First-principles data

trigonal tellurium in P3_121; MACE-MPA-0+D3(BJ) (machine-learned potential) (remark: doubtful: it relaxed to a cell whose proportions differ from the given one's by over 8%; without LO-TO splitting); top zone-centre optical mode 97 1/cm [experimental value: highest zone-centre phonon 142 cm⁻¹ (crystalline tellurium, Raman scattering)]
hafnium silicon selenide (HfSiSe) in P4/nmm, -2% equibiaxial strain in (001); DFT-PBEsol; atomic volume 17 A^3/atom [experimental value: unstrained HfSiSe (P4/nmm): volume 18.27 Å³/atom (diffraction)]
ordered NiGe0.25Si0.75 in Pm, under uniaxial strain of +1.6% in the [001] direction; DFT-PBE; length of lattice vector a 5.222 Å; lattice constant b 3.366 Å; lattice constant c 5.763 Å; density 6.420 g cm⁻³; mean nearest-neighbour distance 2.306 Å; distance from silicon to the closest atom in its first coordination shell 2.283 Å
ordered W0.5Mo0.5S2 in P-3m1; PBE+D3(BJ); calculated VBM–CBM gap 0.8 eV [experimental value: W0.5Mo0.5S2 (alloy, P63/mmc): band gap 1.4 eV (photoluminescence at ambient conditions)]
tin(II) sulfide (SnS) in Cmce; GW (G0W0@PBE); calculated VBM–CBM gap 0.9 eV [experimental value: SnS (Pnma): band gap 1.1 eV]
Al3O6Sc in R-3; DFT-PBEsol; bulk modulus B_0 180 GPa
As2In2ScTa in F222; DFT (LDA); atomic volume 19 A^3/atom
MnFePdNi5 in P4/mmm; PET-OMat-S (machine-learned potential); lowest q = 0 optical phonon frequency ν_opt (minus sign if imaginary) 135.6 1/cm
Co2Fe2MnNi7 in Pmmm, -3% equibiaxial strain in (001); PET-OMat-S (machine-learned potential); ΔE vs. the undeformed cell 14.96 meV per atom; average in-plane normal stress (+ tensile, − compressive) -7.828 GPa
Pb2ZnS2Te in I4mm; PET-OMAD-S (machine-learned potential); formation energy -0.3 eV per atom
CGePbSn in P-4m2, -2.4% equibiaxial strain in (001); DFT-PBE (remark: doubtful); density of states within about 0.2 eV of the Fermi energy 0.220 states/eV per atom; ΔE vs. the undeformed cell 6.914 meV per atom
zinc-blende ZnSe in F-43m; GW (G0W0@LDA); calculated VBM–CBM gap 1.8 eV [experimental value: band gap 2.82 eV (zincblende, direct)]
F8NaNi2Y in I422; DFT-r2SCAN; maximum spin magnetic moment on a single atom 1.770 μ_B
Li2CaSiO4 in P3121; MACE-MPA-0 (machine-learned potential); elastic constant C44 61.42 GPa; VRH Poisson's ratio 0.231; polycrystalline P-wave velocity 7.493 km/s; S-wave velocity of the polycrystalline material 4.435 km/s; Debye temperature Θ_D from the average sound velocity 654.7 K
BiCaTl in F-43m; DFT-r2SCAN; atomic volume 35 A^3/atom
2H-CuInO2 in P63/mmc; DFT-PBE; atomic volume 14 A^3/atom [experimental value: CuInO2 (R-3m): volume 13.60 Å³/atom (diffraction)]
BaInPt in P-6m2; DFT-PBEsol (remark: without LO-TO splitting); top zone-centre optical mode 162 1/cm
NaPt2 in Fd-3m, keeping the NaAg2 lattice; DFT-r2SCAN; lowest q = 0 optical phonon frequency ν_opt (minus sign if imaginary) 65.39 1/cm
Mo4Se3Te5 in Pm; rVV10; formation energy -0.3 eV per atom
GeHfO8Zr2 in I-4, +0.5% equibiaxial strain in (001); DFT-PBEsol; ΔE vs. the undeformed cell 0.754 meV per atom; average in-plane normal stress (+ tensile, − compressive) 2.495 GPa
CuITe2 in P2_1/c, +4.5% shear deformation between [001] and [010]; PBEsol+D3(BJ); m_h* (harmonic average over directions) 0.640 m₀
rhombohedral BiFeO3 in R3c, +3% uniaxial strain along [0001], other dimensions held; HSE03 (remark: not the ground state); calculated VBM–CBM gap 2.6 eV
1T-tin(IV) selenide, under uniaxial strain of +2% in the [1-100] direction; HSE06@PBE; calculated min. direct gap 1.233 eV [experimental value: unstrained SnSe2 (CdI2 type (C6), P-3m1): smallest direct gap 1.62 eV (direct transition, optical absorption)]
AgNiPdZn in Cm; DFT-PBE; atomic volume 15 A^3/atom